Calculated properties

r²SCAN predicts that K$_{3}$As$_{7}$ (P1) has a clamped-ion permittivity ε$_{∞}$ computed with the r2SCAN functional of 5.27. r²SCANh gives Ra$_{2}$AcTaO$_{6}$ (R3) a volume per atom of 17.9 Å³ per atom. r²SCAN+rVV10 gives MnOCl (Pmmn) a ρ$_{calc}$ of 3.67 g/cm3, a cohesive energy of the solid of 4.33 eV atom⁻¹ and a density of states at the Fermi level of 0.289 per eV per atom. r²SCAN+rVV10 gives GaSi6P (I-4) a calculated bandgap of 0.49 eV. In the lab, Zr3Ti2Ga3 (P63/mcm) shows a volume of 18.94 Å³/atom (diffraction). r²SCAN predicts that Zr$_{3}$Ti$_{2}$Ga$_{3}$ (P6$_{3}$/mcm) has a volume per atom of 18.7 Å³ per atom. r²SCAN+rVV10 fit to orders, Monte Carlo predicts that MnRh$_{2}$Se$_{4}$ (Fd$\bar{3}$m) (transition: Néel) has a T_N from exchange constants fitted to spin-configuration energies of 281 K. PBE gives VFe$_{5}$Ga$_{2}$ (I4$_{1}$/amd) a calculated bandgap of 0.00 eV. r²SCAN gives Ir$_{2}$Zn$_{3}$Sn (Cmcm) a ΔH$_{f}$ of -0.19 eV atom⁻¹.